Calculated properties

Task: estimate the DFT (PBE) result for Pb<sub>3</sub>Sn<sub>2</sub>S<sub>5</sub> (lead tin sulfide) [C2/m, #12].
Answer: atomic volume 26.3 Å³ per atom

Task: estimate the MACE-MPA-0 (machine-learned potential) result for RuTiZrSr<sub>3</sub>O<sub>9</sub> [P3m1, #156].
Answer: atomic volume 13.2 Å³ per atom

Q: What does MACE-MPA-0 (machine-learned potential) give for HfZr<sub>2</sub>TiO<sub>8</sub> (hafnium zirconium titanium oxide) [C222, #21]?
A: The atomic volume is 14.0 Å³ per atom.

Task: estimate the DFT (PBE) result for alpha-Fe.
Answer: atomic volume 11.4 Å³ per atom
In experiments on it, the volume is 11.73 Å³/atom (diffraction).

Q: What does DFT (PBEsol) give for AlNi intermetallic [P4/mmm, #123]?
A: The atomic volume is 11.7 Å³ per atom.
In experiments on AlNi (Pm-3m), the volume is 11.96 Å³/atom (diffraction).

Q: What does WC give for rock-salt HfN [Fm-3m]?
A: The atomic volume is 11.5 Å³ per atom.
As measured, it has a volume of 11.53 Å³/atom (diffraction).

Q: What does PET-OMAD-S (machine-learned potential) give for PbSi<sub>2</sub>Ge<sub>3</sub> [I-4m2, #119]?
A: The atomic volume is 24.3 Å³ per atom.

Task: estimate the DFT (PBEsol) result for Mg4TeS3 [Pm-3m].
Answer: atomic volume 19.7 Å³ per atom

Q: What does PBE+D3(BJ) give for ZrHfSe<sub>2</sub>Te<sub>2</sub> [Pm, #6]?
A: The atomic volume is 26.4 Å³ per atom.

Task: estimate the DFT (PBE) result for Cd<sub>2</sub>TeS [P-4m2, #115].
Answer: atomic volume 30.9 Å³ per atom

Task: estimate the PET-MAD-S 1.6+D3(BJ) (machine-learned potential) result for ZnGeBr<sub>6</sub> [R3, #146].
Answer: atomic volume 27.4 Å³ per atom

Q: What does PET-MAD-S 1.6 (machine-learned potential) give for SnSi<sub>5</sub>GeC<sub>5</sub> [Pm, #6]?
A: The atomic volume is 12.7 Å³ per atom.

Q: What does DFT (r2SCAN) give for GaAlAsBi [R3m, #160]?
A: The atomic volume is 27.4 Å³ per atom.

Task: estimate the MACE-MPA-0+D3(BJ) (machine-learned potential) result for AlSc<sub>3</sub>Y<sub>2</sub>La<sub>2</sub>O<sub>12</sub> [P-4, #81].
Answer: atomic volume 12.2 Å³ per atom

Task: estimate the PET-OMat-S (machine-learned potential) result for MgZn<sub>4</sub>Te<sub>5</sub> (magnesium zinc telluride) [R3m, #160].
Answer: atomic volume 30.5 Å³ per atom

Task: estimate the SevenNet-0 (machine-learned potential) result for CaF2 [Fm-3m].
Answer: atomic volume 14.0 Å³ per atom
Experiment gives it a volume of 13.59 Å³/atom (diffraction).